At the DFT (r2SCAN) level, Au [Fm-3m] shows a near-Fermi-level density of states (DOS, window half-width ≈ 0.2 eV) of 0.271 states/eV per atom, an average electron speed at the Fermi level of 14.22 10⁵ m/s, an arithmetic mean of the Voigt and Reuss shear moduli of 18.77 GPa, a Young's modulus E in the Hill approximation of 54.12 GPa, a single-crystal elastic constant C11 of 170.0 GPa and a single-crystal elastic constant C12 of 147.7 GPa. Experimentally, Au (Fm-3m) has a shear modulus of 27.8 GPa (298 K), a Young's modulus of 78 GPa (fcc), a C11 of 186 GPa (fcc, single crystal, 298 K) and a C12 of 163.1 GPa (fcc, 298 K).
At the PET-OMat-S (machine-learned potential) level, As<sub>4</sub>CZr<sub>4</sub> [I4/mmm, no. 139] (-3.6% biaxial strain in the (001) plane) (remark: without LO-TO splitting) shows a highest-frequency Γ mode without LO–TO splitting of 382 1/cm.
According to DFT (PBE), Fe<sub>2</sub>MnNi<sub>3</sub>P<sub>2</sub> [C2, no. 5] has a unit-cell parameter a of 12.71 Å, a lattice parameter b of 4.413 Å, a unit-cell edge length c of 9.000 Å and a conventional unit cell angle β of 134.9 °.
At the DFT (PBEsol) level, BaNb3O6 [R3m] shows a mean atomic volume of 12.2 Å³/atom. As measured, it has a volume of 13.19 Å³/atom (diffraction).
At the PBE+D3(BJ) level, STeZn<sub>2</sub> [P3m1, no. 156] (-0.75% biaxial strain in the (11-20) plane) shows a mean atomic volume of 23.4 Å³/atom.
At the MACE-MPA-0 (machine-learned potential) level, Si<sub>2</sub>TiV [Immm, no. 71] (+1% uniaxial strain along [001]) shows a mean atomic volume of 13.7 Å³/atom.
At the SevenNet-l3i5 (machine-learned potential) level, AgLi<sub>3</sub>Ni<sub>3</sub>O<sub>8</sub> [R-3m, no. 166] shows a mean atomic volume of 9.9 Å³/atom.
At the rev-vdW-DF2 level, Bi2FeAlO6 [Pmm2] (remark: not the ground state) shows a mean atomic volume of 12.8 Å³/atom.
According to MACE-MPA-0 (machine-learned potential), CuNiV<sub>6</sub> [Pm-3, no. 200] has an arithmetic mean of the Voigt and Reuss shear moduli of 56.46 GPa, a Young's modulus E in the Hill approximation of 148.6 GPa, a single-crystal elastic constant C11 of 225.6 GPa, a single-crystal elastic constant C12 of 88.87 GPa, a single-crystal elastic constant C44 of 49.68 GPa and a Poisson's ratio (Voigt–Reuss–Hill average) of 0.316.
According to PBE+U, CsPtNiF5 [Imma] has a unit-cell parameter a of 6.739 Å, a lattice parameter b of 7.577 Å and a unit-cell edge length c of 10.69 Å.
According to PET-OMat-S (machine-learned potential), AgH<sub>2</sub>Pr [P-3m1, no. 164] (at 1.5 GPa) has a mean atomic volume of 20.0 Å³/atom.
According to DFT (PBEsol), O<sub>6</sub>SnSr<sub>2</sub>Zr [P4/mmm, no. 123] has a mean atomic volume of 13.7 Å³/atom.
At the DFT (PBEsol) level, Pb2ZrSnO6 [P4/mmm] shows a B<sub>0</sub> of 167 GPa.
According to EAM (force field), NiAl5 [R-3c] has a B<sub>0</sub> of 103 GPa.
According to DFT (PBEsol), C<sub>5</sub>GeSn<sub>2</sub> [P3m1, no. 156] has a mean atomic volume of 12.6 Å³/atom.
At the mBJ level, rock-salt lead sulfide (at 2 GPa) shows a theoretical band gap of 0.88 eV. Experimentally, PbS (Fm-3m) at ambient pressure has a band gap of 0.41 eV (bulk).
According to DFT (PBE), fcc nickel has a B<sub>0</sub> of 197 GPa. As measured, it has a bulk modulus of 180 GPa (fcc).
At the DFT (PBEsol) level, BaFeH<sub>6</sub>Sr [F-43m, no. 216] (remark: doubtful) shows an ε<sub>s</sub> of 11.8.
According to DFT (PBEsol), wurtzite GeSi has an E<sub>f</sub> of 0.03 eV atom⁻¹.
According to DFT (r2SCAN), copper [Fm-3m, no. 225] has a speed of sound (shear waves, polycrystal) of 2.498 km s⁻¹ and an elastic Debye temperature θ<sub>D</sub> of 370.7 K. Measurements on it find a transverse speed of sound of 2243 m/s (polycrystal, unstressed, polarized parallel to later stress axis, EMAR) and a Debye temperature of 315 K (3-layer polytype, calorimetric, Debye curve matched to heat capacity at half of 3R).
At the PET-MAD-S 1.6 (machine-learned potential) level, fluorite-type copper dialuminide [Fm-3m, no. 225] shows an arithmetic mean of the Voigt and Reuss shear moduli of 64.39 GPa, a Young's modulus E in the Hill approximation of 159.4 GPa, a single-crystal elastic constant C11 of 168.9 GPa, a single-crystal elastic constant C12 of 67.63 GPa, a single-crystal elastic constant C44 of 75.60 GPa and a Poisson's ratio (Voigt–Reuss–Hill average) of 0.238. Experimentally, CuAl2 (I4/mcm) has a shear modulus of 41.4 GPa (4.2 K, ultrasonic pulse-echo) and a Poisson's ratio of 0.34. Experimentally, CuAl2 (body-centred tetragonal, I4/mcm) has a Young's modulus of 105 GPa.
At the DFT (r2SCAN) level, Ag<sub>2</sub>AuCu<sub>2</sub>In<sub>7</sub> [P2, no. 3] shows a unit-cell parameter a of 5.366 Å, a lattice parameter b of 9.607 Å, a unit-cell edge length c of 5.445 Å, a theoretical density of 9.050 g cm⁻³, an average nearest-neighbor distance ⟨d<sub>NN</sub>⟩ of 2.800 Å and a conventional unit cell angle β of 118.6 °.
At the DFT (r2SCAN) level, F<sub>9</sub>Mn<sub>2</sub>NaSn [C2/c, no. 15] shows a net spin moment of 0.62 μ_B/atom.
At the SevenNet-l3i5 (machine-learned potential) level, half-Heusler HfNiSi shows an E<sub>f</sub> of -0.76 eV atom⁻¹.
At the SevenNet-0 (machine-learned potential) level, N<sub>6</sub>NbTi<sub>5</sub> [P-3m1, no. 164] shows a mean atomic volume of 9.9 Å³/atom.
At the DFT (PBE) level, GePd<sub>4</sub>Si<sub>3</sub> [Pm, no. 6] shows a mean atomic volume of 15.4 Å³/atom.
According to PET-MAD-S 1.6 (machine-learned potential), Al<sub>5</sub>In<sub>3</sub>P<sub>8</sub> [P3m1, no. 156] has a mean atomic volume of 22.4 Å³/atom.
According to PET-OMat-S (machine-learned potential), InPGe [P63/mmc] (remark: doubtful: it relaxed to a cell whose proportions differ from the given one's by over 8%) has a mean atomic volume of 23.0 Å³/atom.
According to DFT (PBEsol), a two-dimensional crystal of H<sub>6</sub>Na<sub>2</sub>O<sub>6</sub>Sn has an ionization potential of 5.99 eV.
According to DFT (PBEsol), B<sub>2</sub>SbSc<sub>6</sub>Sn [P4/mmm, no. 123] has a theoretical density of 4.567 g cm⁻³, an average nearest-neighbor distance ⟨d<sub>NN</sub>⟩ of 2.482 Å, a unit-cell parameter a of 4.590 Å, a unit-cell edge length c of 9.176 Å and an average distance from the Sn site to its 12 nearest neighbors of 3.238 Å.
According to PBE+U, Ca<sub>2</sub>CdMn<sub>2</sub>O<sub>7</sub> [Cmcm, no. 63] has a mean atomic volume of 11.6 Å³/atom.
According to r²SCAN+D4, β-quartz silica (+2% biaxial strain in the (11-20) plane, other dimensions held) has an E<sub>strained</sub> − E<sub>unstrained</sub> of 10.17 meV/atom and an average of the two in-plane principal stresses (tension taken as positive) of 6.258 GPa.